DFT results

crystal	space group	system	theory	remark	result	measured
Ga₂₀Sn₄TeO₄₀	C2/m	(20-1) face	r2SCAN meta-GGA	-	surface energy per unit area 0.80 J/m2	-
alpha-silver antimony disulfide	C2/c	(101) face	r2SCAN+rVV10	-	surface energy per unit area 0.40 J/m2	-
ordered Ba₀.₁₂₅Ca₀.₈₇₅CuN	I-4m2	-	r2SCAN meta-GGA	-	heat of formation -0.60 eV per atom	-
SrBeBiH	P-3m1	-	r2SCAN meta-GGA	-	clamped-ion permittivity ε∞ computed with the r2SCAN functional 10.00	-
KIr2B2	I4/mmm	-	r2SCAN meta-GGA	-	cell volume per atom 18.2 Å^3/atom	-
Ni₂CuGe₃	P6₃/mcm	-	HSE06 hybrid DFT	-	cell volume per atom 14.3 Å^3/atom	-
Ba2ZnWO6	Fm-3m	-	r2SCAN meta-GGA	-	cell volume per atom 13.4 Å^3/atom	volume 13.37 Å³/atom (diffraction)
diopside (CaMgSi2O6)	C2/c	-	r2SCAN meta-GGA	-	cell volume per atom 11.0 Å^3/atom	volume 10.96 Å³/atom (297 K, diffraction)
ZnPdO3	R-3	-	HSE06 hybrid DFT	-	heat of formation -0.77 eV per atom	-
Au	Im-3m	(321) surface	r2SCAN meta-GGA	-	surface energy per unit area 0.88 J/m2	Au (Fm-3m): mean surface energy 1.4 J/m² (solid-vapor)
gadolinium orthoborate	Pnma	-	r2SCAN meta-GGA	-	lowest zone-centre optical mode frequency 25 cm-1	-
CoNiPt₂	I4/mmm	-	r2SCAN meta-GGA	-	density ρ 15.89 g/cc; E_hull (compound itself excluded from the hull) 4 meV per atom; cohesion energy 5.32 eV per atom; DOS at EF 0.87 per eV per atom	-
Co2Ga4O9	C2/m	-	r2SCAN meta-GGA	-	heat of formation -1.79 eV per atom	-
Ca₁₀Ti₉H₄O₂₆	Pm	-	r2SCAN meta-GGA	-	K0 130 GPa	-
La2ThTa2N6	I4/mmm	-	r2SCAN meta-GGA	-	heat of formation -1.67 eV per atom	-
K₃Mo₂O₈	C2/c	-	r2SCAN+U	the magnetic order is undecided	maximum atomic magnetic moment μ_max 0.44 μ_B; magnetisation μ0M 0.05 T; energy change from FM to the most stable non-FM ordering 0.0 meV per magnetic atom	-
Be4GeSi2BC3N	R3m	-	r2SCAN meta-GGA	-	density ρ 3.49 g/cc; E_hull (compound itself excluded from the hull) 165 meV per atom; cohesion energy 5.45 eV per atom	-
Mo₄AgB₄Sb	P222₁	-	r2SCAN meta-GGA	-	heat of formation -0.35 eV per atom	-
manganese(II) molybdate	Cmcm	(011) face	r2SCAN+U	-	surface energy per unit area 0.40 J/m2	-
LiLa₃SnTe₃	P2₁/m	-	r2SCAN+rVV10	-	shear modulus μ 20 GPa; modulus of elasticity 51 GPa	-
CsThHf₄Zr₄N₁₀	P-3m1	-	r2SCAN meta-GGA	-	density ρ 9.85 g/cc; E_hull (compound itself excluded from the hull) 111 meV per atom; cohesion energy 6.87 eV per atom; DOS at EF 0.20 per eV per atom	-
CoNb₂O₃	P4/mmm	-	GGA-PBEsol	-	net magnetic moment μ 0.00 μB/atom	-
NiGa₃₂As₃₂	R3m	-	HSE06 hybrid DFT	-	calculated Eg (with SOC) 0.93 eV	-
Nd₂Te₃O₁₂	P-3m1	-	HSE06 hybrid DFT	4f levels left out	calculated band gap 4.09 eV	-